compound	space group	system	functional	V/N [Å³ per atom]	measured
TiSiC2	P3m1	+1% biaxial strain in the (0001) plane	LDA	11.6	-
FeB-type ZrSi	-	-	PET-MAD-S 1.6 (machine-learned potential)	17.7	volume 17.41 Å³/atom (diffraction)
CoNi2Sn6	I4/mmm	-2.4% biaxial strain in the (001) plane	LDA	18.7	-
TiGeO4	Pmmm	+1% uniaxial strain along [100]	rigid-ion Morse (force field)	10.0	-